Compound	Symmetry	Functional	Result	experimental value
Sb7O5F11	No. 5	r²SCAN shifted to the HSE06 gap	refractive index at 589 nm (along b) 1.84; refractive index at 589 nm (at 12° from a) 1.88; refractive index at 589 nm (at 26° from c) 1.99	-
W3Se2S4	No. 187	r²SCAN+rVV10 shifted to the HSE06 gap	refractive index at 589 nm (across c) 4.72; refractive index at 589 nm (along c) 3.03	-
La3BiMn8O20	No. 6	r²SCAN+U shifted to the HSE06 gap	refractive index at 589 nm (nearly perpendicular to the bc plane) 2.33; refractive index at 589 nm (at 4° from c) 2.50; refractive index at 589 nm (along b) 2.51	-
Na3LaNp2Se6	No. 12	r²SCAN+rVV10 shifted to the HSE06 gap	refractive index at 589 nm (perpendicular to the ab plane) 2.39; refractive index at 589 nm (along b) 3.21; refractive index at 589 nm (along a) 3.21	-
CeCoCl6	P-1	r²SCAN+U+rVV10 shifted to the HSE06 gap	refractive index at 589 nm (at 30° from b) 2.00; refractive index at 589 nm (at 44° from c) 2.19; refractive index at 589 nm (at 46° from c) 2.21	-
Eu6Mg7H26	No. 12	r²SCAN shifted to the HSE06 gap	refractive index at 589 nm (at 10° from c) 2.48; refractive index at 589 nm (along b) 2.51; refractive index at 589 nm (at 27° from a) 2.54	-
Ba4HgI5	No. 71	r²SCAN+rVV10 shifted to the HSE06 gap	refractive index at 589 nm (along a) 1.66; refractive index at 589 nm (along b) 2.56; refractive index at 589 nm (along c) 1.63	-
CsLaCdTe3	Cmcm	r²SCAN+rVV10 shifted to the HSE06 gap	refractive index at 589 nm (along a) 2.82; refractive index at 589 nm (along b) 2.64; refractive index at 589 nm (along c) 2.83	-
Y4Ga2O9	Pbcn	r²SCAN shifted to the HSE06 gap	refractive index at 589 nm (along a) 1.94; refractive index at 589 nm (along b) 1.96; refractive index at 589 nm (along c) 1.98	-
Cs2PtF6	No. 164	r²SCAN shifted to the HSE06 gap	refractive index at 589 nm (across c) 1.63; refractive index at 589 nm (along c) 1.60	refractive index = 1.568 (powder, at 589 nm, in the basal plane, grain immersion in white light), refractive index = 1.542 (powder, at 589 nm, along c, grain immersion in white light)
KSr3BiO6	No. 167	r²SCAN shifted to the HSE06 gap	refractive index at 589 nm (across c) 1.99; refractive index at 589 nm (along c) 1.95	-
KCaTiCl6	C2/c	r²SCAN+U+rVV10 shifted to the HSE06 gap	refractive index at 589 nm (at 21° from c) 1.71; refractive index at 589 nm (at 21° from a) 1.72; refractive index at 589 nm (along b) 1.74	-
MgIn2F8	C2/m	r²SCAN shifted to the HSE06 gap	refractive index at 589 nm (nearly perpendicular to the ab plane) 1.48; refractive index at 589 nm (along b) 1.49; refractive index at 589 nm (at 3° from a) 1.51	-
Rb3Ca2BiO6	No. 12	r²SCAN shifted to the HSE06 gap	refractive index at 589 nm (perpendicular to the ab plane) 1.90; refractive index at 589 nm (along a) 1.96; refractive index at 589 nm (along b) 1.97	-
CsMoH2Br8	P-1	r²SCAN+U+rVV10 shifted to the HSE06 gap	refractive index at 589 nm (at 16° from b) 1.69; refractive index at 589 nm (at 26° from a) 1.82; refractive index at 589 nm (at 18° from c) 2.36	-
C7H4N3OTl	No. 14	r²SCAN+rVV10 shifted to the HSE06 gap	refractive index at 589 nm (at 13° from a) 1.80; refractive index at 589 nm (along b) 2.23; refractive index at 589 nm (at 25° from c) 2.23	-
Sn2OBr2	No. 12	r²SCAN+rVV10 shifted to the HSE06 gap	refractive index at 589 nm (at 62° from c) 2.27; refractive index at 589 nm (at 28° from a) 2.51; refractive index at 589 nm (along b) 3.41	-
Y2O2Te	No. 194	r²SCAN shifted to the HSE06 gap+SOC	refractive index at 589 nm (across c) 2.58; refractive index at 589 nm (along c) 2.66	-
C14H17BrCl2N2S	No. 2	r²SCAN+rVV10 shifted to the HSE06 gap	refractive index at 589 nm (at 26° from b) 1.71; refractive index at 589 nm (at 18° from a) 1.78; refractive index at 589 nm (at 43° from c) 1.91	-
Ca(NH2SO3)2·4H2O	No. 15	r²SCAN+rVV10 shifted to the HSE06 gap	refractive index at 589 nm (perpendicular to the ab plane) 1.55; refractive index at 589 nm (along a) 1.57; refractive index at 589 nm (along b) 1.57	-
Ag2TeBr6	No. 148	r²SCAN+rVV10 shifted to the HSE06 gap	refractive index at 589 nm (across c) 2.71; refractive index at 589 nm (along c) 2.61	-
C22H24Eu2O16	No. 2	r²SCAN+rVV10 shifted to the HSE06 gap	refractive index at 589 nm (at 8° from a) 1.57; refractive index at 589 nm (at 28° from c) 1.79; refractive index at 589 nm (at 40° from b) 1.83	-
PdPt3S8	R-3m	r²SCAN+rVV10 shifted to the HSE06 gap	refractive index at 589 nm (across c) 4.69; refractive index at 589 nm (along c) 3.46	-
KScS2	R-3m	r²SCAN shifted to the HSE06 gap	refractive index at 589 nm (across c) 2.42; refractive index at 589 nm (along c) 2.23	-
Cs2AuHCl6	No. 139	r²SCAN+rVV10 shifted to the HSE06 gap	refractive index at 589 nm (across c) 2.12; refractive index at 589 nm (along c) 1.81	-
Rb2BaTa2O7	No. 139	r²SCAN shifted to the HSE06 gap	refractive index at 589 nm (across c) 2.00; refractive index at 589 nm (along c) 2.04	-
GdPtF7	No. 14	r²SCAN shifted to the HSE06 gap	refractive index at 589 nm (along b) 1.65; refractive index at 589 nm (nearly perpendicular to the ab plane) 1.65; refractive index at 589 nm (at 8° from a) 1.66	-
SrRuF5	C2/c	r²SCAN shifted to the HSE06 gap	refractive index at 589 nm (along b) 1.54; refractive index at 589 nm (perpendicular to the bc plane) 1.57; refractive index at 589 nm (along c) 1.63	-
Ba6W2ON6	No. 148	r²SCAN shifted to the HSE06 gap	refractive index at 589 nm (across c) 2.48; refractive index at 589 nm (along c) 2.08	-
Ca2SnO4	No. 138	r²SCAN shifted to the HSE06 gap	refractive index at 589 nm (across c) 1.87; refractive index at 589 nm (along c) 1.88	-
GaIF	P-1	r²SCAN+rVV10 shifted to the HSE06 gap	refractive index at 589 nm (at 16° from b) 1.78; refractive index at 589 nm (at 25° from a) 1.81; refractive index at 589 nm (at 22° from c) 2.41	-
Ca4N2Te	No. 63	r²SCAN shifted to the HSE06 gap	refractive index at 589 nm (along a) 2.72; refractive index at 589 nm (along b) 3.08; refractive index at 589 nm (along c) 3.03	-